Computed values

DFT-PBEsol gives CsPbCO$_3$H (P$\bar{6}$m2, no. 187) (3 GPa) a volume of 16.4 Å³/atom.
DFT-r2SCAN gives ordered RbAg$_3$Sn$_{0.5}$Ge$_{0.5}$ (R3m, no. 160) a volume of 26.9 Å³/atom.
DFT-PBEsol predicts that Sc2IrAgAl4 (Amm2) (-0.5% biaxial strain in the (010) plane) has a volume of 17.2 Å³/atom.
When C2Cl2FNS (P212121) is measured, the volume is 20.56 Å³/atom (193 K, diffraction). PET-MAD-S 1.6+D3(BJ) (machine-learned potential) predicts that C$_2$Cl$_2$FNS (P2$_1$2$_1$2$_1$, no. 19) has a volume of 19.9 Å³/atom.
DFT-HSE06 gives Cr4TiC5 (R-3m) a volume of 9.1 Å³/atom.
MACE-MPA-0 (machine-learned potential) gives Ba$_4$Bi$_2$S (I4/mmm, no. 139) a volume of 45.7 Å³/atom.
PET-MAD-S 1.6 (machine-learned potential) predicts that Hf$_2$CSe (P6$_3$/mmc, no. 194) (biaxially strained by +0.8% in the (0001) plane) has a volume of 16.0 Å³/atom.
DFT-r2SCAN predicts that ordered Sn$_4$BiAs$_{0.5}$P$_{1.5}$ (Pm, no. 6) has a volume of 26.2 Å³/atom.
PBEsol+D3 predicts that LaAgIn$_2$Al (I$\bar{4}$m2, no. 119) has a volume of 22.9 Å³/atom.
SevenNet-l3i5 (machine-learned potential) predicts that CoPt$_2$Cu$_3$ (Pmmm, no. 47) has a volume of 13.0 Å³/atom.
r²SCAN+D3(BJ) predicts that PtTaS$_2$Se$_2$ (C2/m, no. 12) has a volume of 21.1 Å³/atom.
DFT-PBEsol predicts that Ba$_3$SiS$_4$O (R3m, no. 160) (1 GPa) has a volume of 26.7 Å³/atom.
rVV10 gives NbTiMoO$_6$ (P3m1, no. 156) a volume of 11.9 Å³/atom.
DFT-HSE06 gives Y2ScIrGa3Sn2 (Amm2) a volume of 20.9 Å³/atom.
MACE-MPA-0 (machine-learned potential) predicts that Al3As2Sb (Immm) has a volume of 20.1 Å³/atom.
Experiment gives Au5Sn (R32) a volume of 17.88 Å³/atom (diffraction). DFT-PBEsol predicts that ζ′-Au$_5$Sn has a volume of 17.9 Å³/atom.
DFT-r2SCAN predicts that Ba3NiO4 (R-3c) has a volume of 18.4 Å³/atom.
Measurements on ZnSe (F-43m) find a volume of 22.55 Å³/atom (diffraction). MACE-MPA-0 (machine-learned potential) predicts that zinc monoselenide (ZnSe) (P6$_3$/mmc, no. 194) has a volume of 19.4 Å³/atom.
DFT-r2SCAN predicts that Pb$_3$Sn$_3$S$_2$Se$_4$ (P$\bar{3}$m1, no. 164) has a volume of 27.4 Å³/atom.
DFT-r2SCAN gives Mg$_2$Be$_3$Se$_4$Te (Imm2, no. 44) a volume of 21.7 Å³/atom.
DFT-r2SCAN gives MgSn$_3$N (Pm$\bar{3}$m, no. 221) a volume of 21.8 Å³/atom.
PET-OMat-S (machine-learned potential) gives Cr$_4$AgZnSe$_8$ (F$\bar{4}$3m, no. 216) a volume of 21.6 Å³/atom.
As measured, Au3Cu (Pm-3m) has a volume of 15.58 Å³/atom (diffraction). HISS predicts that Au3Cu (Pmmn) has a volume of 16.3 Å³/atom.
rev-vdW-DF2 gives Ta2MoS4Se2 (P-6m2) (-1.5% biaxial strain in the (0001) plane) a volume of 19.7 Å³/atom.
In experiments on Ni2Si (Pnma), the volume is 10.92 Å³/atom (diffraction). PET-OMat-S (machine-learned potential) gives delta-dinickel silicide a volume of 11.0 Å³/atom.
DFT-PBEsol gives Fe4Mn8In3Ga (Pm-3m) a volume of 13.3 Å³/atom.
MS-PBEl gives CN (F-43m) a volume of 6.2 Å³/atom.
DFT-HSE06 gives Ni6CuAgGa4 (I4/mmm) a volume of 12.2 Å³/atom.
In the lab, unstrained CdTe (F-43m) shows a volume of 34.01 Å³/atom (diffraction). vdW-DF3-opt2 gives NaCl-type cadmium(II) telluride (biaxially strained by +0.75% in the (111) plane) a volume of 27.9 Å³/atom.
rev-vdW-DF2 gives Li2TiBr6 (P-31m) a volume of 25.2 Å³/atom.
DFT-r2SCAN gives the cesium indium iodide CsInI3 (#148) (under biaxial strain of -0.75% in the (0001) plane) a volume of 45.3 Å³/atom.
PET-OMat-S (machine-learned potential) gives Ca$_2$MgRhO$_6$ (R$\bar{3}$, no. 148) (biaxially strained by -1.2% in the (0001) plane) (remark: not the ground state) a volume of 11.6 Å³/atom.